{"formula": "In₂GaAs₃", "sg": "P3m1, #156", "case": "+1.5% biaxial strain parallel to (0001)", "xc": "HSE", "theoretical E_g [eV]": 0.40}
{"formula": "Li₁₂Au₄SO₁₁", "sg": "Amm2, #38", "xc": "GGA-PBEsol", "remark": "doubtful", "m_e* [m₀]": 1.19}
{"formula": "Li₃FeN₂", "sg": "Ibam, #72", "xc": "RPBE", "average volume per atom [A^3/atom]": 9.3}
{"formula": "Mn₃RhN", "sg": "Pm3̄m, #221", "case": "+1.2% biaxial strain parallel to (001)", "xc": "SevenNet-0 (machine-learned potential)", "average volume per atom [A^3/atom]": 12.0}
{"formula": "theta-Al₂O₃", "case": "-1% biaxial strain parallel to (001)", "xc": "HSE06@PBE", "theoretical E_g [eV]": 6.60, "measured": "unstrained Al2O3 (θ, C2/m): band gap 7.4 eV"}
{"formula": "RuPBr", "sg": "P6̄m2, #187", "xc": "rVV10", "lattice parameter a [Å]": 3.556, "length of lattice vector c [Å]": 12.09, "density ρ [g/cm^3]": 5.318, "average nearest-neighbour interatomic distance [Å]": 2.574, "min. Br–1NN distance [Å]": 2.749, "longest Br–neighbour distance in the first coordination sphere [Å]": 2.749}
{"formula": "ordered Ge₀.₂₅Si₀.₇₅O₂", "sg": "C2, #5", "xc": "GGA-PBE", "remark": "doubtful: it includes the strain energy of another functional's geometry", "formation energy [eV/atom]": -2.40}
{"formula": "rhombohedral Ba₂BiTaO₆", "case": "+1.6% biaxial strain parallel to (101̄0)", "xc": "GGA-PBEsol", "remark": "doubtful: the cells may differ in a second way, such as a distortion that only some of them made, so their differences needn't come from the stated change", "density ρ [g/cm^3]": 7.984, "average nearest-neighbour interatomic distance [Å]": 2.176, "out-of-plane strain normal to (101̄0) [%]": -2.229}
{"formula": "hexagonal Na₃Sb", "case": "at a pressure of 0.5 GPa", "xc": "r²SCAN", "average volume per atom [A^3/atom]": 28.3, "measured": "Na3Sb (P63/mmc) at ambient pressure: volume 29.48 Å³/atom (diffraction)"}
{"formula": "GeTaCSn", "sg": "R3m, #160", "xc": "LDA", "average volume per atom [A^3/atom]": 18.6}
{"formula": "Hf₂TiMoN₄", "sg": "P4mm, #99", "xc": "GGA-PBEsol", "remark": "doubtful: it includes the strain energy of another functional's geometry", "formation energy [eV/atom]": -1.48}
{"formula": "ScB₂As₃", "sg": "P6̄m2, #187", "case": "fixed AlB₂As₃ cell", "xc": "PBE+D3(BJ)", "average nearest-neighbour interatomic distance [Å]": 2.241, "average first-shell bond length around the Sc site [Å]": 2.758}
{"formula": "B2NP", "sg": "R3m", "case": "+1.6% biaxial strain in the (11-20) plane", "xc": "LDA", "average volume per atom [A^3/atom]": 8.7}
{"formula": "face-centered cubic Pd", "xc": "WC+SOC", "theoretical E_g [eV]": 0.00, "measured": "band gap 0 eV (a metal, no gap)"}
{"formula": "Nd5Ni6In11", "sg": "Cmmm", "xc": "GGA-PBE", "remark": "4f levels left out", "theoretical gap between occupied and unoccupied bands at the sampled k-points (may overestimate the band gap, reported as 0 below 0.1 eV) [eV]": 0.00}
{"formula": "MoCo₂B₄", "sg": "Immm, #71", "case": "+1.5% biaxial strain parallel to (010)", "xc": "PET-MAD-S 1.6 (machine-learned potential)", "average volume per atom [A^3/atom]": 8.2, "measured": "unstrained MoCo2B4 (Immm): volume 8.34 Å³/atom (diffraction)"}
{"formula": "Na₂Co₂B₂O₇", "sg": "P3̄1c, #163", "xc": "PBE+U", "average volume per atom [A^3/atom]": 12.8}
{"formula": "Au", "sg": "Im-3m", "xc": "GGA-PBE", "average DOS within approximately ±0.2 eV of the Fermi level [states/eV per atom]": 0.292, "mean Fermi velocity ⟨v_F⟩ [10⁵ m/s]": 13.73, "energy relative to fcc [meV atom⁻¹]": 19.02}
{"formula": "ordered Si₀.₅Sn₀.₅", "sg": "Cm, #8", "case": "+1% biaxial strain parallel to (010)", "xc": "GGA-PBEsol", "lattice parameter a [Å]": 14.25, "b [Å]": 4.183, "length of lattice vector c [Å]": 7.392, "density ρ [g/cm^3]": 4.492, "average nearest-neighbour interatomic distance [Å]": 2.525, "min. Si–1NN distance [Å]": 2.422}
{"formula": "Ag₂SnF₆", "sg": "P3̄1m, #162", "xc": "PBE+D3", "remark": "doubtful: it includes the strain energy of another functional's geometry", "formation energy [eV/atom]": -1.87}
{"formula": "TaVN₂", "sg": "P6̄, #174", "case": "-2% biaxial strain parallel to (0001)", "xc": "vdW-DF-cx", "average DOS within approximately ±0.4 eV of the Fermi level [states/eV per atom]": 0.244}
{"formula": "AlBP₂", "sg": "Pmm2, #25", "xc": "rev-vdW-DF2", "average volume per atom [A^3/atom]": 19.5}
{"formula": "NbReP", "sg": "Pnma", "xc": "SevenNet-l3i5 (machine-learned potential)", "lowest optical-branch frequency at the BZ center (negative for an imaginary mode) [cm-1]": 78.40}
{"formula": "ordered Mg₀.₂₅Zn₀.₇₅O", "sg": "Pmm2, #25", "case": "at a pressure of 10 GPa", "xc": "rigid-ion Morse (force field)", "average volume per atom [A^3/atom]": 11.1}